Calculated properties

With SCAN+rVV10, we obtain for Sr<sub>2</sub>SH<sub>2</sub> [P-3m1, No. 164] an electron band mass of 0.60 m₀.
With PBEsol+U, we obtain for cubic Cu<sub>3</sub>N (ε<sub>biax</sub> = +2.25% in the (001) plane, all other strains zero) (remark: without LO-TO splitting) a highest optical phonon frequency at Γ of 684 1/cm. As measured, Cu3N (cubic anti-ReO3, Pm-3m) has a highest zone-centre phonon of 629.1 cm⁻¹ (film, FTIR reflectivity and transmissivity).
Calculations on intermetallic Zr<sub>2</sub>MoPd [Fm-3m, No. 225] with PET-OMat-S (machine-learned potential) (remark: without LO-TO splitting) yield a highest optical phonon frequency at Γ of 191 1/cm.
With WC, we obtain for MnNi2SnN [P4/mmm] (remark: doubtful: it includes the strain energy of another functional's geometry) a formation energy referenced to the Pm-3m phases of Mn<sub>3</sub>SnN and Ni<sub>3</sub>SnN of -90.24 meV/atom.
Calculations on CsTlCu2Br2Cl2 [C2] with GGA-PBEsol yield a calculated energy gap of 2.6 eV.
With HSE, we obtain for BaPt3Ni2 [P6/mmm] an atomic volume of 17 A^3/atom.
With r²SCAN, we obtain for double perovskite GaK<sub>2</sub>NaF<sub>6</sub> a maximum zone-centre phonon frequency ω<sub>max</sub> of the modelled cell of 559.2 1/cm.
With r²SCAN, we obtain for CdZn3Hg2S5Se [Cm] (+1.2% biaxial strain in the (001) plane) a ΔE vs. the undeformed cell of 2.297 meV/atom and a mean in-plane stress σ<sub>∥</sub> (positive = tensile) of 1.326 GPa.
With GGA-PBEsol, we obtain for AlAgSiS<sub>4</sub> [I-4, No. 82] a hole effective mass m<sub>h</sub>* harmonically averaged over directions of 1.015 m₀, a Hill shear modulus of 23.64 GPa, a Young's modulus E in the Hill approximation of 59.89 GPa, a c<sub>11</sub> of 63.53 GPa and a c<sub>12</sub> of 26.02 GPa.
With GGA-PBEsol, we obtain for Al<sub>7</sub>As<sub>3</sub>Sb<sub>4</sub> [R3m, No. 160] a lowest optical phonon frequency at Γ (imaginary shown as negative) of 31.27 1/cm, a mean phonon thermal conductivity κ<sub>ph</sub> at a temperature of 300 K of 22.89 W/m·K, a phonon thermal conductivity perpendicular to the c-axis at 300 K of 26.57 W/m·K, a c-axis lattice thermal conductivity at 300 K of 15.52 W/m·K and an average κ<sub>L</sub> at 300 K (isotopically pure) of 23.11 W/m·K.
Calculations on intermetallic YTiNi<sub>4</sub>Ga<sub>2</sub> [P-6m2, No. 187] with r²SCAN yield a resistivity ρ at 300 K of 33 micro-ohm cm.
With HSEsol+SOC, we obtain for ordered CdTe<sub>0.25</sub>Se<sub>0.75</sub> [Pm-3m, No. 221] a calculated energy gap of 0.0 eV.
With r²SCAN, we obtain for the tungsten indium bismuth oxide WIn<sub>2</sub>BiO<sub>8</sub> [Cmmm, No. 65] (remark: without LO-TO splitting) a highest optical phonon frequency at Γ of 818 1/cm.
Calculations on the lanthanum aluminum tantalum oxide LaAlTa<sub>2</sub>O<sub>8</sub> [Cmmm, No. 65] with r²SCAN yield a hole effective mass m<sub>h</sub>* harmonically averaged over directions of 2.823 m₀.
Calculations on A15 GaMo<sub>3</sub> with GGA-PBEsol yield a formation energy per atom of -0.2 eV/atom. In experiments on it, the formation enthalpy is -66.4 kJ/mol (powder, high-temperature direct synthesis calorimetry).
With HSE, we obtain for AlSb [F-43m] (+0.75% shear strain between [110] and [001]) a calculated energy gap of 1.7 eV. When unstrained AlSb (zincblende, F-43m) is measured, the band gap is 1.6 eV (0 K).